Calculated properties

Compound & Space group & Case & Method & Remark & Result & measured \\
\hline
Cs$_2$PtSb$_2$ & Cmcm, No. 63 & - & DFT (r2SCAN) & doubtful & hole conductivity effective mass (directional harmonic mean) 1.559 m_e & - \\
Ta$_4$Pt$_5$ & I4/mmm, No. 139 & - & SCAN & doubtful: it includes the strain energy of another functional's geometry & formation enthalpy -0.62 eV/atom & - \\
D019 WCo$_3$ & - & +2.4% biaxial strain in (0001), no Poisson relaxation & PBEsol+DMFT & - & maximum PM-phase persistent d-shell moment 0.235 μB; largest instantaneous d-shell moment m$_{inst}$ 1.473 μB; m*/m$_{band}$ 1.532 & - \\
Ta$_2$PdS$_6$ & C2/m, No. 12 & ε$_{biax}$ = +3% in the (100) plane & rVV10 & - & average volume per atom 20.8 Å³ per atom & unstrained Ta2PdS6 (C2/m): volume 19.25 Å³/atom (diffraction) \\
SrLi$_2$InGe & I4mm, No. 107 & - & PET-OMAD-S (machine-learned potential) & - & VRH shear modulus G 15.02 GPa; aggregate Young's modulus Y (VRH) 38.23 GPa; C$_{11}$ 43.21 GPa; C$_{12}$ 22.38 GPa; C$_{13}$ 23.37 GPa; C$_{33}$ 31.22 GPa & - \\
Fe$_3$Cu & Fm$\bar{3}$m, No. 225 & - & DFT (r2SCAN) & - & net magnetic moment μ 1.99 μ_B/atom & - \\
ZnPtF$_6$ & P$\bar{3}$1c, No. 163 & - & TM & doubtful: it includes the strain energy of another functional's geometry & formation enthalpy -1.77 eV/atom & - \\
MoCrIr$_6$ & P4/mmm, No. 123 & under uniaxial strain of -4.5% in the [100] direction, other dimensions fixed & DFT-PBEsol & - & average DOS within approximately ±0.2 eV of the Fermi level 0.637 states/eV per atom; spin polarization near the Fermi level 36.04 %; highest spin moment of any atom 1.761 μB; energy difference ΔE with respect to the unstrained lattice 72.11 meV/atom; uniaxial tensile stress (negative in compression) -39.54 GPa & - \\
Co$_3$CuAl$_4$ & P3m1, No. 156 & - & HSE12 & - & computed band gap E$_g$ 0.00 eV & - \\
Zn$_4$NiCuGa$_2$ & P4/mmm, No. 123 & - & HSEsol & doubtful & average DOS within approximately ±0.2 eV of the Fermi level 0.216 states/eV per atom & - \\
Eu$_2$H$_3$Cl & P$\bar{3}$m1, No. 164 & ε$_{biax}$ = +1.6% in the (0001) plane & GAM & - & net magnetic moment μ 2.33 μ_B/atom & - \\
CuFeBr$_2$I$_2$ & P1, No. 1 & ε$_{biax}$ = -2% in the (010) plane & hybrid DFT (HSE06) & - & maximum distance from Br to its first-shell neighbors 2.492 Å; lattice strain perpendicular to the (010) planes 1.283 % & - \\